Computed values

compound & symmetry & system & functional & result & expt. \\
\hline
SnCO4 & Cc & - & DFT (PBEsol) & mean electron mass 0.55 m_e & - \\
NiCoGeSi & #31 & using the NiPtGeSi cell parameters & DFT (PBEsol) & calculated band gap 0.00 eV & - \\
Sn$_{6}$S$_{5}$Se & #164 & - & DFT (PBEsol) & density 5.472 g/cm³; mean distance to the nearest neighbour 2.880 Å; lattice constant a 4.083 Å; lattice constant c 19.99 Å; mean distance from the Sn site to its 6 nearest neighbours 2.887 Å & - \\
lead silicide (Pb$_{3}$Si$_{7}$) & #119 & - & r2SCAN meta-GGA & density 5.306 g/cm³; mean distance to the nearest neighbour 2.523 Å; lattice constant a 3.780 Å; lattice constant c 35.85 Å; mean distance from the Pb site to its 4 nearest neighbours 3.185 Å & - \\
yttrium rhenium oxide (Y$_{3}$ReO$_{8}$) & #63 & - & DFT (PBEsol) & volume 12.1 Å³/atom & Y3ReO8 (P21/c): volume = 12.09 Å³/atom (diffraction) \\
hafnium zirconium nitride (HfZr$_{2}$N$_{3}$) & #139 & - & optB86b-vdW & volume 11.8 Å³/atom & - \\
cesium thallium fluoride (CsTlF$_{2}$) & #123 & - & DFT-LDA & calculated band gap 2.74 eV & - \\
intermetallic Ta$_{5}$Mo$_{3}$ & #155 & - & EAM (force field) & shear modulus (Hill average) 82.13 GPa; Young's modulus (Hill average) 218.5 GPa; elastic constant C11 320.5 GPa; elastic constant C12 151.8 GPa; elastic constant C13 175.1 GPa; elastic constant C33 286.3 GPa & - \\
PbSi$_{4}$C$_{3}$Ge$_{2}$ & #156 & - & rVV10 & volume 15.8 Å³/atom & - \\
gadolinium tin oxide (Gd$_{2}$Sn$_{2}$O$_{7}$) & #227 & (001)-plane biaxial strain: -3% & PET-OMat-S (machine-learned potential) & volume 12.9 Å³/atom & - \\
Si$_{2}$CGe & #156 & - & PET-OMAD-S (machine-learned potential) & volume 15.6 Å³/atom & - \\
palladium selenide (PdSe) & #225 & - & r2SCAN meta-GGA & energy of formation -0.26 eV/atom & - \\